Calculated properties

(712̄) Ba₆TeSe₂S₃ surface [C2/m, #12], terminated by Ba₄TeSeS₂ (out of Ba₆TeSe₂S₃), with Ba₆TeSe₂S₃ beneath, from the bulk band edges by HSE → conduction band minimum below the vacuum level 2.16 eV
sapphire (aluminium oxide), chlorine–oxygen defect pair (Cl(O)–Oᵢ) by r²SCAN → metastable E(+/0) - E_VBM 3.25 eV, metastable E(0/−) - E_VBM 2.71 eV
C2H7FeO8P [P21/c] by r2SCAN+U+rVV10 → net spin moment 0.11 Bohr magnetons per atom
cubic Sc2O3 [Ia-3], interstitial C by HSE (remark: further charges may be stable) → E(4+/2+) - E_VBM 2.66 eV, E_CBM - E(4+/2+) 3.05 eV, E(2+/+) - E_VBM 3.29 eV, E_CBM - E(2+/+) 2.42 eV, E(+/0) - E_VBM 3.78 eV, E_CBM - E(+/0) 1.93 eV
4H-SiC [P63mc], vacancy of Si next to a vacancy of Si by HSE (remark: v_Si–v_Si(0) can rearrange into a lower defect; v_Si can rearrange into a lower defect) → Eb ((V(Si)–V(Si))⁰ from V(Si)⁰ + V(Si)⁰, positive = bound) 0.51 eV
(112̄0) rhombohedral germanium monotelluride surface, terminated by half a plane of GeTe, with GeTe beneath by r2SCAN+rVV10 → Δz of surface Te (positive away from the slab center) -0.03 angstrom, Δz of surface Ge (positive away from the slab center) -0.33 angstrom
barium neodymium gallium oxide (BaNdGaO₄) [P2₁2₁2₁, #19], lanthanum substituting for barium (LaBa) by r2SCAN with HSE06 band edges (remark: further charges may be stable; 4f levels left out) → E(+/−) - E_VBM 4.38 eV, E_CBM - E(+/−) 1.10 eV
gallium vanadium molybdenum oxide (Ga₂VMoO₆) [C2/c, #15], (110) facet, O-terminated, with V beneath by r2SCAN+U → Δz of surface O (positive away from the slab center) -0.01 angstrom
(210) ordered Ga₀.₂₅Al₀.₇₅N surface [P4̄3m, #215], terminated by half a plane of Al, with half a plane of N, Al (out of GaAl) and 2 N beneath, from the bulk band edges by HSE → E_vac − E_VBM 5.44 eV
titanium nitride (Ti₄N₃) [Cmmm, #65], (110) facet, terminated by 2 Ti, with 2 N beneath by r²SCAN → work function Φ 4.82 eV
(001) AgNi(SO₄)₂ surface [P1̄, #2], terminated by half a plane of Ag, with O beneath, from the bulk band edges by HSE → E_vac − E_VBM 6.97 eV
LiIrSn4 [I4/mcm], (101) surface, ending in Sn over Li and, on the other side, ending in Sn over Ir by r²SCAN → surface energy averaged over both terminations 0.87 J/m², mean tensile surface stress averaged over in-plane directions 0.9 N/m
Y₂WO₆ (yttrium oxytungstate) [P2₁2₁2₁, #19], niobium substituting for tungsten (NbW) by DD-RSH-CAM → E(0/−) - E_VBM 2.19 eV, E_CBM - E(0/−) 4.05 eV
AgCuGa2O4 [P-6m2], Sr on Ag's site, in the growth that favours it most by r2SCAN with HSE06 band edges → formation energy ΔEf with the Fermi level at the center of the bandgap 2.92 eV
BiSb₃Te₆ [R3m, #160] by r2SCAN+rVV10 → calculated spin-orbit-corrected direct band-gap energy 0.16 eV; vs lab value: BiSb3Te6 (alloy, R-3m): band gap = 0.17 eV (FTIR absorption edge)
bcc chromium metal by r²SCAN → shortest Cr–Cr bond length 2.56 angstrom
CdC₄N₂H₄Cl₂ [C2/m, #12], carbon vacancy (VC) by HSE → E(2+/+) - E_VBM 0.36 eV, E_CBM - E(2+/+) 3.48 eV, E(+/0) - E_VBM 1.76 eV, E_CBM - E(+/0) 2.09 eV, E(0/−) - E_VBM 3.51 eV, E_CBM - E(0/−) 0.34 eV
lithium samarium antimonide (Li₃SmSb₂) [P3̄m1, #164], samarium-on-lithium antisite (SmLi), 1a site at (0, 0, 0) by r2SCAN with HSE06 band edges (remark: further charges may be stable) → non-4f unpaired-electron count for net charge +1 1
In2Nb3F9 [C2/m], (001) surface, ending in 2 In over 5 F, from the bulk band edges by r²SCAN → E_vac − E_VBM 4.21 eV
GdTl [P4/mmm], (101) surface, ending in GdTl over GdTl by r²SCAN → work function Φ 3.64 eV
LaBiCu₂O₂S₂ [P4mm, #99], magnesium substituting for lanthanum (MgLa) by HSE → E(0/−) - E_VBM 0.02 eV, E_CBM - E(0/−) 1.40 eV
scheelite-type lutetium vanadate [I4₁/a, #88], molybdenum substituting for vanadium (Mo(V)) by r2SCAN with HSE06 band edges (remark: further charges may be stable; Its formation energy is below zero at every Fermi level, so either the crystal takes up this defect in bulk, or a competing phase that would limit it isn't listed) → emission FWHM at 300 K for hole capture in charge state 0 0.64 eV
zinc-blende GaN [F-43m], (110) surface, ending in GaN over GaN by r²SCAN → Δz of surface Ga (positive away from the slab center) -0.20 angstrom, Δz of surface N (positive away from the slab center) 0.02 angstrom
(100) RbUO₃Cl surface [P2₁/m, #11], Rb-terminated, with O beneath by r²SCAN → surface formation energy 0.21 J/m²
In2SiS3 [P-1], (010) surface, ending in In over InS2 by r2SCAN+rVV10 → surface formation energy 0.20 J/m²
(101) orthorhombic ruthenium ditelluride surface, Te-terminated, with Ru beneath, from the bulk band edges by r²SCAN → E_vac − E_VBM 4.68 eV
Sc2(CN2)3 [R-3c], N vacancy by DD-RSH-CAM → E(+/0) - E_VBM 4.63 eV, E_CBM - E(+/0) 1.35 eV, E(0/2−) - E_VBM 4.91 eV, E_CBM - E(0/2−) 1.07 eV
(101̄0) HP-LaPtSn surface, La-terminated, with Pt beneath by r²SCAN → tensile surface stress τ averaged over in-plane directions 1.4 N/m
cadmium beryllium selenide (CdBe₂Se₃) [Fdd2, #43], beryllium vacancy (VBe), 8a position (0, 0, 0.5), optimal growth conditions for forming this defect by r2SCAN with HSE06 band edges (remark: further charges may be stable) → formation energy ΔEf with the Fermi level at the center of the bandgap -0.04 eV
thallium neodymium telluride (TlNdTe₂) [R3̄m, #166], (101̄10) facet, Te-terminated, with TlNd beneath, from the bulk band edges by r2SCAN+rVV10 (remark: 4f levels left out) → conduction band minimum below the vacuum level 3.57 eV
(111) KLi₃GeO₄ surface [P1̄, #2], terminated by 2 Li, with Li beneath, from the bulk band edges by HSE → conduction band minimum below the vacuum level -0.40 eV
silver copper oxide (AgCu₃O₂) [R3̄m, #166], (022̄1) facet, O-terminated, with AgCu₃ beneath, from the bulk band edges by HSE → E_vac − E_VBM 5.72 eV